First-principles data

Task: estimate the GLLB-SC result for monoclinic Ge2SSe in P21/m.
Answer: hole effective mass mh* harmonically averaged over directions 0.531 m_0

Task: estimate the PBE+D3(BJ) result for rhombohedral BiSbS3 in R3m.
Answer: heat of formation -0.40 eV per atom

Q: What does DFT (PBEsol) give for an orthorhombic TaNb3N4(1 0 0) slab in Imm2 (slab thickness = 7.3 Å)?
A: The workfunction is 4.23 eV.

Q: What does SevenNet-0 (machine-learned potential) give for a tetragonal HfTiO4(1 0 0) slab in P-421m (slab thickness = 7.1 Å)?
A: The surface energy is 0.93 J/m^2.

Task: estimate the r2SCAN meta-GGA result for the (11-20) surface of K2HCl in R-3m (6.4 Å film) (remark: doubtful: it includes the strain energy of another functional's geometry).
Answer: surface energy 0.31 J/m^2

Task: estimate the PET-MAD-S 1.6 (machine-learned potential) result for neutral hydrogen at an interstitial site in trigonal Ba3C in P-31m (24-atom supercell, Ba-rich conditions).
Answer: E_form -0.88 eV

Task: estimate the DFT (PBEsol) result for a neutral nitrogen vacancy defect (next to 3 Hf and 3 Zr) in trigonal HfZrTiN3 in P3m1 (supercell of 24 atoms).
Answer: density of states within about 0.4 eV of the Fermi energy 0.384 states/eV per atom

Q: What does vdW-DF-C09 give for rock salt MnO in Fm-3m (remark: not the ground state)?
A: The density of states within about 0.2 eV of the Fermi energy is 0.533 states/eV per atom, the ⟨vF⟩ is 4.421 10⁵ m/s, the spin polarisation of the electronic states near the Fermi level is 27.79 % and the largest local magnetic moment (spin contribution) is 4.174 μ_B.
In the lab, it shows an ordered moment of 4.7 μB (rock-salt, for Mn).

Task: estimate the DFT (PBEsol) result for MgGeN2 in R-3m.
Answer: calculated minimum vertical band gap 2.825 eV
As measured, MgGeN2 (Pna21) has a band gap of 4.28 eV (film, optical transmittance).

Task: estimate the revPBE result for a monoclinic HfZrN2(0 1 0) slab in C2/m (slab thickness = 6.5 Å).
Answer: density of states within about 0.2 eV of the Fermi energy 0.453 states/eV per atom

Q: What does DFT (PBEsol) give for TiIrSi2 in P21/m?
A: The density of states within about 0.2 eV of the Fermi energy is 0.536 states/eV per atom.

Task: estimate the DFT (PBEsol) result for monoclinic Ni3Sn2Bi2 in C2/m.
Answer: lowest zone-center optical phonon frequency (negative if imaginary) 77.55 1/cm

Q: What does WC give for a monoclinic FeCo2Pt3(0 1 0) slab in C2/m (slab thickness = 5.7 Å)?
A: The magnetic moment per atom is 1.45 μB per atom.

Q: What does r2SCAN meta-GGA give for orthorhombic NaC in Immm?
A: The volume is 17.7 A^3/atom.
In the lab, it shows a volume of 18.05 Å³/atom (diffraction).

Q: What does DFT (PBEsol) give for the (100) surface of NiCu in C2/m (12.1 Å film)?
A: The mean nearest-neighbor separation is 2.436 angstrom, the slab thickness between the outermost nuclei is 10.19 angstrom and the min. internuclear distance is 2.397 angstrom.

Q: What does DFT (PBE) give for monoclinic Zr4PtPd3Ge4 in Pm?
A: The volume is 17.4 A^3/atom.

Task: estimate the PET-OMat-S (machine-learned potential) result for a tetragonal Ta2Si(1 0 0) slab in I4/mcm (slab thickness = 9.2 Å).
Answer: surface energy 2.91 J/m^2

Q: What does r2SCAN meta-GGA give for a C54 TiGe2(1 0 0) slab in Fddd (slab thickness = 6.2 Å)?
A: The workfunction is 4.06 eV.

Q: What does DFT (PBEsol) give for orthorhombic BaBiO2Cl in Cmcm?
A: The volume is 21.3 A^3/atom.

Q: What does DFT (PBEsol) give for Cs3Mg3BrCl8 in Cm?
A: The average electron effective mass is 0.39 m_0.

Q: What does SCAN give for cubic CsPbBr3 in Pm-3m?
A: The volume is 41.1 A^3/atom.
As measured, it has a volume of 40.45 Å³/atom (diffraction).

Task: estimate the PET-MAD-S 1.6 (machine-learned potential) result for a monoclinic LiAg3Br4(0 1 0) slab in C2/m (slab thickness = 4.1 Å).
Answer: surface energy 0.25 J/m^2

Q: What does PBE+D3 give for a rhombohedral CdHgSSe(11-20) slab in R3m (slab thickness = 4.2 Å)?
A: The conduction band minimum below the vacuum level is 3.94 eV.

Task: estimate the DFT (PBE) result for tetragonal Y5Sc3In4N12 in I-4m2 (remark: doubtful: it includes the strain energy of another functional's geometry).
Answer: heat of formation -1.09 eV per atom